DFT results

With PBEsol, we obtain for the Li-Pd-Ga compound Li2PdGa (space group #216) an electron-phonon coupling constant λ of 0.405 and an electrons' mean free path at 300 K of 10.19 nm. Calculations on SrNiSeO6 (space group P312) (at 4 GPa) with LDA yield a lowest optical phonon at the zone centre (negative if imaginary) of 142.7 cm⁻¹. With DD-r2SCANH, we obtain for CuPbAsO4 (space group #2) (biaxially strained by -0.75% in the (001) plane) a theoretical smallest direct gap of 4.223 eV. Calculations on Ca2TiGeO6 (space group #225) with PET-OMat-S (machine-learned potential) yield a volume of 11.3 Å³/atom. With HSE06, we obtain for the Rh-Ir-Al compound Rh4IrAl5 (space group #123) (remark: doubtful: it includes the strain energy of another functional's geometry) an energy of formation of -1.32 eV/atom. Calculations on BaAu2SnO2Se2 (space group #5) with HSE06 yield a theoretical smallest direct gap of 2.665 eV. With HSE06, we obtain for MgSnPAs (space group #160) a theoretical smallest direct gap of 0.439 eV and a hole mass (harmonic mean over directions) of 0.202 m_e. With PBEsol, we obtain for Sc2SeS (space group #166) an elastic Debye temperature of 418.6 K. With r2SCAN+rVV10, we obtain for Sn2Ge2Se2STe (space group #6) a hole mass (harmonic mean over directions) of 0.341 m_e, a highest zone-centre vibration of the computed cell of 279.2 cm⁻¹ and an energy of mixing from Sn2Ge2Se3Te and Sn2Ge2S3Te in the Pm structure of -3.494 meV/atom. Calculations on TlBr2I (space group #12) with LDA yield a lowest optical phonon at the zone centre (negative if imaginary) of 18.75 cm⁻¹. With RPA@r2SCAN, we obtain for BaAl2S4 (barium aluminum sulfide) (space group #97) an energy of formation of -1.86 eV/atom. With r2SCAN, we obtain for Ti2MoAl (space group Fm-3m) a density of states within about 0.2 eV of the Fermi level of 0.658 states/eV per atom, a mean Fermi velocity of 3.312 10⁵ m/s, a Drude plasma energy (mean over directions) of 3.553 eV and a resistivity times mean free path, ρλ (mean over directions) of 12.72 10⁻¹⁶ Ω m². With r2SCAN, we obtain for the indium gallium sulfide InGaS2 (space group #11) a mean distance from S to its nearest neighbour of 2.262 Å. When LiO (P63/mmc) is measured, the optical gap is 3.0 eV (powder, 295 K, UV/Vis diffuse reflectance). With HSE06, we obtain for hexagonal dilithium peroxide a theoretical band gap of 4.23 eV. Calculations on monoclinic Cu2GeS3 (space group Cc) (+0.8% uniaxial strain along [001]) with PBEsol (remark: without LO-TO splitting) yield a top optical phonon of 387 cm-1. As measured, BaZr0.5Sn0.5O3 (alloy, Pm-3m) at ambient pressure has a band gap of 4.2 eV (UV-vis diffuse reflectance at room temperature). With r2SCAN+rVV10, we obtain for the barium zirconium tin oxide Ba2ZrSnO6 (space group #225) (at 4.5 GPa) a theoretical band gap of 5.21 eV. Calculations on Sr2CuZnO4 (space group P4/mmm) (on the lattice of Ba2CuZnO4) with PBEsol yield a lowest optical phonon at the zone centre (negative if imaginary) of -56.71 cm⁻¹. Calculations on HfSeH2 (space group #160) with PBEsol (remark: without LO-TO splitting) yield a top optical phonon of 1409 cm-1. Calculations on the cesium rubidium gold iodide CsRbAuI (space group #216) with PBEsol (remark: without LO-TO splitting) yield a top optical phonon of 72 cm-1. Calculations on SrCa2Se3 (space group P-3m1) with PBEsol on HSE06 bands + spin-orbit coupling yield an electron mobility at 300 K (mean over directions) of 60.37 cm²/(V s), an electron mobility at 300 K (in the basal plane) of 60.23 cm²/(V s), an electron mobility at 300 K (along c) of 60.66 cm²/(V s), a hole mobility at 300 K (mean over directions) of 34.33 cm²/(V s), a hole mobility at 300 K (in the basal plane) of 32.98 cm²/(V s) and a hole mobility at 300 K (along c) of 37.02 cm²/(V s). With r2SCAN, we obtain for RbC2O2 (space group C2/m) (on the lattice of CsC2O2) (remark: without LO-TO splitting) a top optical phonon of 1776 cm-1. With vdW-DF3-opt1, we obtain for Mo4SnPN2 (space group P-6m2) an energy of formation of -0.31 eV/atom. Calculations on monoclinic CaGe2O5 (biaxially strained by +2% in the (001) plane) with PBEsol+D3(BJ) yield a theoretical smallest direct gap of 2.454 eV. Calculations on CdHg2Zn2Se5 (space group R3m) with MS-PBEl yield a volume of 27.0 Å³/atom. With HSE06, we obtain for the magnesium mercury telluride MgHgTe2 (space group #115) a theoretical band gap of 1.36 eV. With AM05, we obtain for Sc2Te3 (scandium sesquitelluride) (space group #167) (remark: doubtful: it includes the strain energy of another functional's geometry) an energy of formation of -1.16 eV/atom. With AM05, we obtain for the zirconium titanium tantalum germanide ZrTi2TaGe2 (space group #99) a density of states within about 0.2 eV of the Fermi level of 0.702 states/eV per atom. Calculations on the zirconium titanium arsenide ZrTiAs (space group #139) (at 15 GPa) with MACE-MPA-0 (machine-learned potential) yield a lowest optical phonon at the zone centre (negative if imaginary) of 132.1 cm⁻¹. With AM05, we obtain for the gold indium phosphide Au5InP (space group #123) a volume of 17.9 Å³/atom. With BEEF-vdW, we obtain for the magnesium mercury zinc sulfide Mg2HgZnS4 (space group #115) an elastic constant C13 of 47.19 GPa, an elastic constant C33 of 69.95 GPa, an elastic constant C44 of 27.87 GPa, a Poisson's ratio (Hill average) of 0.337, a longitudinal speed of sound in a polycrystal of 4.587 km/s and a transverse speed of sound in a polycrystal of 2.276 km/s. Calculations on KGaO2 (potassium metagallate) (space group #194) with PBEsol yield a bulk modulus of 118 GPa. With PET-OMat-S (machine-learned potential), we obtain for Ga2AlPSb2 (space group #156) (biaxially strained by -1% in the (10-10) plane) (remark: without LO-TO splitting) a top optical phonon of 338 cm-1.